First-principles data

Crystal	Case	Theory	Volume [Å³ per atom]	observed
vacancy-ordered double perovskite cesium tellurium iodide	-	MACE-MPA-0 (machine-learned potential)	50	-
rhombohedral perovskite potassium niobate	at a pressure of 4 GPa	WC	13	KNbO3 (P4mm) at ambient pressure: volume 12.98 Å³/atom (diffraction)